Simulation summary

Q: What does r²SCAN give for Sr5Fe6O8N4 (C2)?
A: The magnetic moment is 0.00 μB per atom.

Task: estimate the r²SCAN+U, with Ce³⁺ and U = 5 eV result for Li8CeC (P4/nmm) (U: 5, valence: 3).
Answer: position of the highest occupied 4f level (r2SCAN+U) -1.3 eV and r2SCAN+U energy of the lowest unoccupied 4f state 3.5 eV

Task: estimate the r²SCAN+rVV10 result for Bi2ScGaO6 (R3).
Answer: E_f -2.17 eV per atom

Q: What does r²SCAN give for UPS (Imma)?
A: The calculated band-gap energy is 0.00 eV.
Measurements on UPS (P4/nmm) find a band gap of 0 eV (metallic, no gap).

Task: estimate the r²SCAN+rVV10 result for Rb2AgSbTe4 (Fddd).
Answer: mean atomic volume 37.1 Å^3/atom

Task: estimate the r²SCAN+rVV10 result for Na2WTcO6 (P21/m).
Answer: magnetic moment 0.00 μB per atom

Task: estimate the HSE06 result for LaCuSe2 (P21/c).
Answer: calculated band-gap energy 1.71 eV

Task: estimate the r²SCAN+U result for Mn2Tc3O8 (C2/m).
Answer: mean atomic volume 11.6 Å^3/atom

Task: estimate the r²SCAN result for Mn3FeGaSe6 (P6_3).
Answer: crystal density 4.55 g/cc and energy of cohesion 3.66 eV per atom

Q: What does PBEsol+DMFT at 600 K, paramagnetic give for NaPd3O4 (Pm-3n)?
A: The ratio of the DMFT effective mass to the band mass is 1.2, the linear specific-heat coefficient γ (DMFT, per f.u.) is 6.1 mJ/(mol K²), the largest instantaneous local magnetic moment along one axis from DMFT is 1.00 Bohr magnetons, the largest PM-state long-lived site magnetic moment along one axis calculated with DMFT is 0.1 Bohr magnetons and the gap in the paramagnetic DMFT spectral function is 0.0 eV.

Task: estimate the r²SCAN result for LaBe3As3 (P-31m).
Answer: magnetic moment 0.00 μB per atom

Task: estimate the r²SCAN+rVV10 result for Pb2BiO2I3 (P4mm).
Answer: crystal density 7.79 g/cc, energy above the lowest-energy combination of other phases 92 meV/atom and energy of cohesion 3.33 eV per atom

Q: What does r²SCAN give for MgMn4Ni4Pt (R-3m)?
A: The magnetic moment is 1.94 μB per atom.

Q: What does DD-r²SCANH give for Si3PH6 (I213)?
A: The difference between the lowest direct and fundamental band gaps (E_dir − Eg) in DD-r2SCANH is 0.01 eV.

Q: What does PBE+U+D3 give for nickel perrhenate (P-3m1)?
A: The static dielectric constant is 4.7.

Q: What does r²SCAN give for Fe2IrSi (R-3m)?
A: The calculated band-gap energy is 0.00 eV.

Task: estimate the r²SCAN result for Rb2CuVS4 (Fddd).
Answer: magnetic moment 0.00 μB per atom

Task: estimate the r²SCAN+U result for ThVO4 (P4/nmm).
Answer: E_f -3.23 eV per atom

Task: estimate the PBE result for bismuth vanadate (P2_1/m).
Answer: mean atomic volume 16.4 Å^3/atom
Measurements on BiVO4 (Pbcn) find a volume of 13.46 Å³/atom (diffraction).

Q: What does PBE0 give for KLu(CO3)2 (C2/c)?
A: The magnetic moment is 0.00 μB per atom.

Task: estimate the HSE06 result for sodium bifluoride (R-3m).
Answer: calculated band-gap energy 9.22 eV

Q: What does PBE give for Ta5As4 (I4/m)?
A: The elastic shear modulus is 75 GPa and the Young's modulus of elasticity is 188 GPa.

Task: estimate the r²SCAN result for ScRe2 (Fd-3m).
Answer: E_f -0.35 eV per atom

Q: What does r²SCAN+rVV10 give for BaMnO2 (P4/mmm)?
A: The largest atomic magnetic moment is 3.03 Bohr magnetons, the magnetic polarization J is 0.00 T, the abs(P(EF)) is 0.0 % and the ferromagnetic stabilization energy relative to the lowest competing magnetic order is -20 meV per magnetic atom.